Formula; Symmetry; System; Method; Remark; Result; expt.
WB2S4; P-6m2; -; r2SCAN+rVV10; -; formation enthalpy -0.6 eV per atom; -
Mo4FeCo3LaBa7O24; R3m; -; r²SCAN; -; "rigidity modulus 60 GPa; Young modulus 159 GPa"; -
Sr6Bi2Te3; C2/m; -; r2SCAN+rVV10; -; "rigidity modulus 15 GPa; Young modulus 37 GPa"; -
HfZnAs2; I-42d; -; HSE06; -; net magnetization 0.0 μ_B/atom; -
GaCo4Ti3 (11-20) surface; R-3m; -; r²SCAN; on (11−20), next to Co and Ti; EFS(H2O dissociation, adjacent fragments, r²SCAN) -2.14 eV; -
CaTa2O6 (calcium metatantalate); R3; -; r²SCAN; -; formation enthalpy -3.2 eV per atom; -
ordered AcSe0.5S0.5; R-3m; -; r²SCAN; -; cell volume per atom 30 Å3/atom; -
Bi5Y4Ca; I4/m; -; r²SCAN; -; net magnetization 0.0 μ_B/atom; -
Ta8RbC4Se8; R3m; -; r²SCAN; -; "D_calc 8.14 g/cc; decomposition energy ΔEd (compound minus competing phases) -14 meV per atom; atomisation energy per atom 6.44 eV per atom; Fermi-level density of states 0.24 per eV per atom"; -
Fe2PtB2; Cmmm; -; r²SCAN; -; net magnetization 0.0 μ_B/atom; -
BeCsSi3P5; C2/c; -; r2SCAN+rVV10; -; "D_calc 3.00 g/cc; decomposition energy ΔEd (compound minus competing phases) 4 meV per atom; atomisation energy per atom 4.14 eV per atom"; -
GaTe (gallium telluride); P-3m1; -; r²SCAN; -; cell volume per atom 32 Å3/atom; GaTe (C2/m): volume 29.94 Å³/atom (diffraction)
SnMgAs2; P-4m2; -; r²SCAN; -; cell volume per atom 28 Å3/atom; -
Cd5CaAs2Cl6; P-3m1; -; HSE06; -; calculated energy band gap 2.9 eV; -
RbCu2VSeS3; Ama2; -; HSE06; -; calculated energy band gap 2.0 eV; -
Pr3Tb3Al2Br6; Fmmm; (010) surface; r²SCAN; on the PrTb3Al2Br2 side of (010), nearest to Al and Tb; "r2SCAN H2(g) dissociative chemisorption barrier 0.12 eV; ΔE‡_diss(H2*, r²SCAN) 0.44 eV; energy of the H2 dissociation transition state with the r2SCAN functional 0.12 eV"; -
Ga3Co; P42/mnm; -; r2SCAN+rVV10; -; "D_calc 7.36 g/cc; decomposition energy ΔEd (compound minus competing phases) -30 meV per atom; atomisation energy per atom 3.72 eV per atom; Fermi-level density of states 0.20 per eV per atom"; -
Al2Ga2CuLi3Ge8N16; Pm; -; r²SCAN; -; formation enthalpy -0.5 eV per atom; -
ThGeO4 (thorium germanate); I41/a; neutral V_Ge; r²SCAN; -; ΔM_tot per vacancy 0.00 Bohr magnetons; -
GaCuSr2O3S; P4/nmm; -; r²SCAN; -; net magnetization 0.0 μ_B/atom; -
Ba(N3)2 (barium azide); Fddd; -; HSE06; -; cell volume per atom 18 Å3/atom; -
Y6O6C2N4Se; P-3m1; -; r²SCAN; -; "D_calc 4.65 g/cc; decomposition energy ΔEd (compound minus competing phases) 5 meV per atom; atomisation energy per atom 6.80 eV per atom"; -
Y3NaGeS3; I4132; -; HSE06; -; calculated energy band gap 0.3 eV; -
half-Heusler PtHfGe (111) surface; -; -; r²SCAN; -; surface energy 1.9 J/m^2; -
InSiS3; P-31m; -; optB86b-vdW; -; formation enthalpy -0.6 eV per atom; -
Y3Si4; Cmcm; -; r²SCAN; -; "D_calc 4.37 g/cc; decomposition energy ΔEd (compound minus competing phases) 43 meV per atom; atomisation energy per atom 5.19 eV per atom; Fermi-level density of states 0.29 per eV per atom"; -
HgTa2O6; Pbcn; -; r²SCAN; -; net magnetization 0.0 μ_B/atom; -
TaW2Ge; P4/nmm; (001) surface; PBEsol; -; surface energy 1.1 J/m^2; -
CsTi2W7Si18N36; P-6m2; -; r²SCAN; -; "D_calc 4.90 g/cc; decomposition energy ΔEd (compound minus competing phases) 33 meV per atom; atomisation energy per atom 6.17 eV per atom; Fermi-level density of states 0.13 per eV per atom"; -
Li2Mg(CO3)2·2H2O; P21/c; -; r2SCAN+rVV10; -; cell volume per atom 8 Å3/atom; -
HgHf2Sc8C8; P2/m; -; a learned potential, on a structure that the potential relaxed and DFT didn't; -; "volume after relaxation with a machine-learning interatomic potential instead of DFT 15.05 Å3/atom; MLIP formation energy (MLIP-relaxed structure, no DFT relaxation) -0.625 eV per atom; MLIP energy above competing phases (MLIP-relaxed structure, no DFT relaxation) 106 meV per atom"; -
Ti2Be3Ga; P63/mmc; -; r²SCAN; -; "D_calc 4.42 g/cc; decomposition energy ΔEd (compound minus competing phases) -8 meV per atom; atomisation energy per atom 4.28 eV per atom; Fermi-level density of states 0.42 per eV per atom"; -